Computed values

Compound & Symmetry & expt. & Theory & Result \\
\hline
tetragonal barium copper tungsten oxide (Ba$_{2}$CuWO$_{6}$) & I4/mmm & Ba2CuWO6 (I4/m): highest zone-centre phonon = 836.5 cm⁻¹ (polycrystal, 295 K, Raman) & r2SCAN+U & maximum zone-center phonon frequency without the nonanalytic correction 827 cm-1; relative contribution of the strongest band to the total infrared intensity 29 %; I$_{IR}$ of the most intense line 3182 km/mol per formula unit; total IR intensity per unit volume 81.29 km/mol per Å³ \\
triclinic Sm$_{2}$ZnS$_{2}$O$_{14}$Te$_{2}$ & P$\bar{1}$ & - & DFT-r2SCAN & maximum zone-center phonon frequency without the nonanalytic correction 1168 cm-1; frequency of the most intense Raman mode in the 120–400 cm⁻¹ range 183 cm-1; scattering efficiency S of the strongest band at Raman shifts from 120 to 400 cm⁻¹ 42.3 10⁻⁹ per cm and steradian; area of the dominant Raman band in the 120–400 cm⁻¹ window normalised to the whole-spectrum area 6 %; combined scattering efficiency of all Raman peaks from 120 to 400 cm⁻¹ (longitudinal optical phonons omitted) 128.2 10⁻⁹ per cm and steradian \\
orthorhombic rubidium metatitanate (Rb$_{2}$TiO$_{3}$) & Cmce & - & r2SCAN+U & maximum zone-center phonon frequency without the nonanalytic correction 856 cm-1; relative contribution of the strongest band to the total infrared intensity 31 %; I$_{IR}$ of the most intense line 1098 km/mol per formula unit; total IR intensity per unit volume 29.92 km/mol per Å³ \\
K2HgCl4 & Pbam & - & r2SCAN+rVV10 & maximum zone-center phonon frequency without the nonanalytic correction 273 cm-1; frequency of the most intense Raman mode in the 120–400 cm⁻¹ range 234 cm-1; scattering efficiency S of the strongest band at Raman shifts from 120 to 400 cm⁻¹ 312.3 10⁻⁹ per cm and steradian; area of the dominant Raman band in the 120–400 cm⁻¹ window normalised to the whole-spectrum area 40 %; combined scattering efficiency of all Raman peaks from 120 to 400 cm⁻¹ (longitudinal optical phonons omitted) 490.2 10⁻⁹ per cm and steradian \\
ScMg3Pt4 & Pmma & - & DFT-r2SCAN & maximum zone-center phonon frequency without the nonanalytic correction 368 cm-1; frequency of the lowest-lying optical mode 24 cm-1; in-phase vibration frequency of Sc and its periodic replicas 233 cm-1 \\
La2NpO4S & R-3m & - & r2SCAN+U & maximum zone-center phonon frequency without the nonanalytic correction 541 cm-1; relative contribution of the strongest band to the total infrared intensity 44 %; I$_{IR}$ of the most intense line 3133 km/mol per formula unit; total IR intensity per unit volume 51.07 km/mol per Å³; frequency ω of the phonon with the highest infrared intensity 267 cm-1 \\
La2Mg14Ga3 & R-3m & - & DFT-r2SCAN & maximum zone-center phonon frequency without the nonanalytic correction 312 cm-1; frequency of the lowest-lying optical mode 72 cm-1; in-phase vibration frequency of La and its periodic replicas 87 cm-1 \\
hexagonal Os$_{3}$Sc$_{3}$Ge$_{2}$B & P$\bar{6}$2m & - & DFT-r2SCAN & maximum zone-center phonon frequency without the nonanalytic correction 514 cm-1 \\
rhombohedral RePbO$_{3}$F$_{3}$ & R3 & - & r2SCAN+rVV10 & maximum zone-center phonon frequency without the nonanalytic correction 998 cm-1; frequency of the most intense Raman mode in the 120–400 cm⁻¹ range 396 cm-1; scattering efficiency S of the strongest band at Raman shifts from 120 to 400 cm⁻¹ 160.6 10⁻⁹ per cm and steradian; area of the dominant Raman band in the 120–400 cm⁻¹ window normalised to the whole-spectrum area 19 %; combined scattering efficiency of all Raman peaks from 120 to 400 cm⁻¹ (longitudinal optical phonons omitted) 273.5 10⁻⁹ per cm and steradian \\
trigonal thorium neptunium oxide (Th$_{2}$NpO$_{6}$) & P$\bar{3}$m1 & - & r2SCAN+U & maximum zone-center phonon frequency without the nonanalytic correction 560 cm-1; relative contribution of the strongest band to the total infrared intensity 63 %; I$_{IR}$ of the most intense line 5677 km/mol per formula unit; total IR intensity per unit volume 70.40 km/mol per Å³; frequency ω of the phonon with the highest infrared intensity 282 cm-1 \\
orthorhombic potassium silver thorium sulfide (KAgThS$_{3}$) & Cmcm & - & r2SCAN+rVV10 & maximum zone-center phonon frequency without the nonanalytic correction 309 cm-1; position of the strongest Raman peak 280 cm-1; differential Raman cross-section per unit volume of the most intense peak above 50 cm⁻¹ 282.2 10⁻⁹ per cm and steradian; area of the dominant Raman line normalised to that of the whole spectrum 50 %; total Raman scattering efficiency above 50 cm⁻¹ (excluding LO modes) 570.0 10⁻⁹ per cm and steradian \\
Al2Mo3O12 & Pbcn & - & DFT-r2SCAN & maximum zone-center phonon frequency without the nonanalytic correction 1042 cm-1; frequency of the most intense Raman mode in the 120–400 cm⁻¹ range 380 cm-1; scattering efficiency S of the strongest band at Raman shifts from 120 to 400 cm⁻¹ 31.8 10⁻⁹ per cm and steradian; area of the dominant Raman band in the 120–400 cm⁻¹ window normalised to the whole-spectrum area 5 %; combined scattering efficiency of all Raman peaks from 120 to 400 cm⁻¹ (longitudinal optical phonons omitted) 242.2 10⁻⁹ per cm and steradian \\
KOsO3 & R-3 & - & r2SCAN+rVV10 & maximum zone-center phonon frequency without the nonanalytic correction 660 cm-1; frequency ω of the phonon with the highest infrared intensity 489 cm-1; relative contribution of the strongest band to the total infrared intensity 66 %; I$_{IR}$ of the most intense line 3034 km/mol per formula unit; total IR intensity per unit volume 63.09 km/mol per Å³ \\
ReO3F & P2/c & - & r2SCAN+rVV10 & maximum zone-center phonon frequency without the nonanalytic correction 1060 cm-1; scattering efficiency S of the strongest band at Raman shifts from 120 to 400 cm⁻¹ 87.6 10⁻⁹ per cm and steradian; area of the dominant Raman band in the 120–400 cm⁻¹ window normalised to the whole-spectrum area 7 %; combined scattering efficiency of all Raman peaks from 120 to 400 cm⁻¹ (longitudinal optical phonons omitted) 349.6 10⁻⁹ per cm and steradian \\
orthorhombic Ni$_{6}$Sr$_{3}$Sb$_{4}$As$_{2}$ & Immm & - & DFT-r2SCAN & maximum zone-center phonon frequency without the nonanalytic correction 275 cm-1; frequency of the lowest-lying optical mode 20 cm-1; in-phase vibration frequency of Sr and its periodic replicas 114 cm-1 \\
orthorhombic selenium(IV) oxide (SeO$_{2}$) & P2$_{1}$2$_{1}$2$_{1}$ & - & r2SCAN+rVV10 & maximum zone-center phonon frequency without the nonanalytic correction 969 cm-1; frequency of the most intense Raman mode in the 700–1400 cm⁻¹ range 891 cm-1; scattering efficiency S of the strongest band at Raman shifts from 700 to 1400 cm⁻¹ 1186.7 10⁻⁹ per cm and steradian; area of the dominant Raman band in the 700–1400 cm⁻¹ window normalised to the whole-spectrum area 33 %; combined scattering efficiency of all Raman peaks from 700 to 1400 cm⁻¹ (longitudinal optical phonons omitted) 1220.1 10⁻⁹ per cm and steradian \\
monoclinic potassium copper thorium sulfide (K$_{2}$Cu$_{2}$ThS$_{4}$) & C2/m & - & r2SCAN+rVV10 & maximum zone-center phonon frequency without the nonanalytic correction 314 cm-1 \\
tetragonal copper zinc oxide (CuZn$_{4}$O$_{5}$) & I$\bar{4}$ & - & r2SCAN+U & maximum zone-center phonon frequency without the nonanalytic correction 554 cm-1; relative contribution of the strongest band to the total infrared intensity 50 %; I$_{IR}$ of the most intense line 2878 km/mol per formula unit; total IR intensity per unit volume 49.43 km/mol per Å³; frequency ω of the phonon with the highest infrared intensity 370 cm-1 \\
hexagonal strontium monotelluride (SrTe) & P6$_{3}$/mmc & - & DFT-r2SCAN & maximum zone-center phonon frequency without the nonanalytic correction 165 cm-1; relative contribution of the strongest band to the total infrared intensity 63 %; I$_{IR}$ of the most intense line 201 km/mol per formula unit; total IR intensity per unit volume 4.15 km/mol per Å³; frequency ω of the phonon with the highest infrared intensity 110 cm-1 \\
Y2Mg17 & R-3m & - & DFT-r2SCAN & maximum zone-center phonon frequency without the nonanalytic correction 346 cm-1; frequency of the lowest-lying optical mode 68 cm-1; in-phase vibration frequency of Y and its periodic replicas 90 cm-1 \\
rhombohedral scandium tantalum boride (Sc$_{5}$Ta$_{2}$B$_{12}$) & R$\bar{3}$m & - & DFT-r2SCAN & maximum zone-center phonon frequency without the nonanalytic correction 847 cm-1; frequency of the lowest-lying optical mode 56 cm-1; r.m.s. frequency √⟨ω²⟩ of the vibrational modes 501 cm-1 \\
hexagonal Sc$_{7}$B$_{10}$S$_{2}$ & P$\bar{6}$m2 & - & DFT-r2SCAN & maximum zone-center phonon frequency without the nonanalytic correction 753 cm-1 \\
orthorhombic copper palladium oxide (CuPdO$_{2}$) & Pmna & - & r2SCAN+U & maximum zone-center phonon frequency without the nonanalytic correction 642 cm-1 \\